At the r2SCAN+U+rVV10 level, Mn2GeO5 (No. 15) shows an average volume per atom of 10.0 Å³ per atom.
According to DFT-r2SCAN, Pd3O2(P2O7) (C2/m) has an average volume per atom of 15.7 Å³ per atom.
According to DFT-r2SCAN, Nb5CuP3 (No. 38) has an average volume per atom of 15.1 Å³ per atom.
According to r2SCAN+rVV10, RbSnCl3 (P21/c) has an average volume per atom of 30.6 Å³ per atom.
At the DFT-r2SCAN level, KCuCdSe2 (No. 119) shows an average volume per atom of 24.7 Å³ per atom.
According to DFT-HSE06, cubic perovskite CsCaCl3 has an average volume per atom of 32.2 Å³ per atom.
According to DFT-r2SCAN, URh2GaGe (No. 129) has an average volume per atom of 17.8 Å³ per atom.
According to DFT-r2SCAN, Cs3SrF5 (No. 38) has an average volume per atom of 25.4 Å³ per atom.
At the DFT-r2SCAN level, CdRh2Se4 (No. 227) shows an average volume per atom of 21.9 Å³ per atom.
At the DFT-r2SCAN level, Ta4FeGe (P4/mcc) shows an average volume per atom of 16.3 Å³ per atom.
At the r2SCAN+U level, BaLaFeO4 (No. 107) shows an average volume per atom of 14.5 Å³ per atom.
At the DFT-PBE level, TlCdBr3 (No. 62) shows an average volume per atom of 32.4 Å³ per atom. When it is measured, the volume is 29.86 Å³/atom (diffraction).
At the DFT-r2SCAN level, NpO3 (No. 62) shows an average volume per atom of 17.1 Å³ per atom.
According to r2SCAN+rVV10, WTe2 (No. 58) has an average volume per atom of 23.7 Å³ per atom.
At the DFT-HSE06 level, Ba2PI (No. 166) shows an average volume per atom of 40.7 Å³ per atom.
At the DFT-r2SCAN level, TbAsS (No. 62) shows an average volume per atom of 20.9 Å³ per atom.